Calculated properties

When 3C-SiC in F-43m (+2.4% uniaxial strain along [110]) is calculated with PET-MAD-S 1.6 (machine-learned potential), the average lattice thermal conductivity at 300 K is 428.6 W/(m K) and the direction-averaged lattice contribution to the thermal conductivity at 300 K with every element isotopically pure is 484.7 W/(m K). As measured, unstrained SiC (β (3C), F-43m) has a thermal conductivity of 490 W/(m K) (single crystal, 300 K).
When Hg1 Na2 O2 in No. 139 (under 7.5 GPa) is calculated with DFT-PBEsol, the unit cell dimension a is 3.228 Å, the c-axis lattice parameter is 13.09 Å, the crystal density is 6.782 g/cm3, the mean nearest-neighbour (NN) spacing is 2.087 Å and the relative volume change is -11.59 %. In the lab, Hg1 Na2 O2 (I4/mmm) at ambient pressure shows a = 3.413, c = 13.3 Å (diffraction).
We ran DFT-PBEsol on delafossite ScCuO2 in No. 166 (under 2.5 GPa) and found that its computed smallest valence-to-conduction band gap at the same k-point is 2.193 eV. Measurements on ScCuO2 (3-layer polytype, R-3m) at ambient pressure find an optical gap of 3.88 eV (powder, UV-vis absorption spectra).
We ran DFT-PBEsol on C2 Mo1 Nb1 Ti1 in No. 160 and found that its formation energy from the elements is -0.59 eV per atom.
We ran DFT-PBEsol on matlockite-type SrFI and found that its crystal density is 4.937 g/cm3, its mean nearest-neighbour (NN) spacing is 2.785 Å, its unit cell dimension a is 4.203 Å, its c-axis lattice parameter is 8.892 Å and its average nearest-neighbor distance at the 4-coordinate Sr site is 2.487 Å. Experimentally, it has a = 4.253, c = 8.833 Å (PbFCl type).
We ran MACE-MPA-0 (machine-learned potential) on alpha′-Ag3In in Pm-3m (-1% biaxial strain in the (001) plane) and found that its lowest q = 0 optical phonon frequency ν_opt (minus sign if imaginary) is 80.33 cm⁻¹.
We ran revTPSS on Al1 As1 Ga2 P2 in No. 119 and found that its hole effective mass m_h* harmonically averaged over directions is 0.227 m0.
When Pt7 Sb1 in No. 225 is calculated with DFT-PBE, the cell volume per atom is 16.2 Å³/atom.
We ran DFT-PBEsol on rock-salt calcium sulfide in No. 225 and found that its bulk modulus K is 62 GPa. In the lab, it shows a bulk modulus of 64 GPa.
We ran PET-MAD-S 1.6 (machine-learned potential) on fluorite-type lanthanum dihydride (biaxially strained by +1% in the (001) plane) (remark: without LO-TO splitting) and found that its highest Γ-point phonon frequency is 962 cm⁻¹.
When delafossite copper aluminum oxide in No. 166 (-0.75% uniaxial deformation along [11-20]) is calculated with DFT-PBEsol, the CBM effective mass is 0.69 m0.
We ran DFT-r2SCAN on AlB2-type zirconium diboride (-2.4% (11-20) biaxial strain, out-of-plane dimension fixed) and found that its DOS near E_F (about ±0.2 eV) is 0.095 states/eV per atom, its ħω_p (directional average) is 4.656 eV, its direction-averaged ρλ is 22.45 10⁻¹⁶ Ω m², its E_strained − E_unstrained is 24.69 meV atom⁻¹ and its mean in-plane stress (negative in compression) is -16.99 GPa.